Calculated properties

Within PET-OMat-S (machine-learned potential), Y3Si (space group R-3m) is found to have a C11 of 27.59 GPa, a C12 of 34.97 GPa, a C13 of 26.56 GPa, a C33 of 88.95 GPa and a C44 of 17.39 GPa.
Within B1WC, SnGeSSe3 (space group P2_1/m) (under biaxial strain of +4.5% in the (100) plane, other dimensions fixed) is found to have a calculated lowest direct band-gap energy E_dir of 1.303 eV.
In the lab, HfGeO4 (I41/a) shows a volume of 10.34 Å³/atom (diffraction). Within r²SCAN, HfGeO4 (space group C2/m) is found to have a mean atomic volume of 12.7 Å³ per atom.
Within r2SCAN+rVV10, TiNi5 (space group C2/m) is found to have a DOS within ~0.2 eV of EF of 1.022 states/eV per atom.
Ni2Ir2GeSi (space group P4/mmm) was studied in TASK, where its DOS within ~0.4 eV of EF equals 0.577 states/eV per atom.
TaWN2 (space group P-6m2) (-2.4% biaxial strain parallel to (0001)) was studied in GGA-PBEsol, where its calculated band gap equals 0.00 eV.
In2Al5Sb6As (space group R3m) was studied in r²SCAN, where its mean atomic volume equals 30.1 Å³ per atom.
Sc2Ti2Ni7Pd5 (space group I-42m) (under biaxial strain of +3% in the (001) plane, other dimensions fixed) was studied in r²SCAN, where its DOS within ~0.4 eV of EF equals 0.795 states/eV per atom, its E_strain equals 26.18 meV atom⁻¹ and its avg. in-plane stress (+ = tension) equals 10.05 GPa.
Experimentally, unstrained PrNi5 (CaCu5 type, P6/mmm) has a density of 8.55 g/cm³ (X-ray density from lattice constants). Experimentally, unstrained PrNi5 (P6/mmm) has a = 4.958, c = 3.98 Å (diffraction). Within GGA-PBEsol, PrNi5 (space group P6/mmm) (+0.8% biaxial strain parallel to (0001)) is found to have an a of 4.825 Å, a c-axis lattice parameter of 3.905 Å, a calculated density of 9.160 g/cm3, an average nearest-neighbor distance of 2.463 Å, a minimum first-shell distance around Pr of 2.786 Å and a maximum first-shell bond length around praseodymium of 3.104 Å.
HgPbZn8Se6Te4 (space group C2) was studied in SOGGA, where its ΔHf equals -0.40 eV/atom.
Within GW (G₀W₀@r2SCAN), Cd5SSeTe3 (space group R3m) is found to have a calculated lowest direct band-gap energy E_dir of 1.030 eV.
Within r²SCAN, ordered Ta1.5Nb0.5O5 (space group P1) (-1.5% strain applied along the [100] axis) is found to have a calculated lowest direct band-gap energy E_dir of 3.552 eV.